Calculated properties

Formula & Case & Theory & Theoretical minimum vertical band gap [eV] & experiment \\
\hline
anatase hafnium oxide(001) & 10.6 Å thick film & hybrid DFT (HSE06) & 5.233 & bulk HfO2 (monoclinic, P21/c): smallest direct gap 5.61 eV (powder, 300 K, diffuse reflectance) \\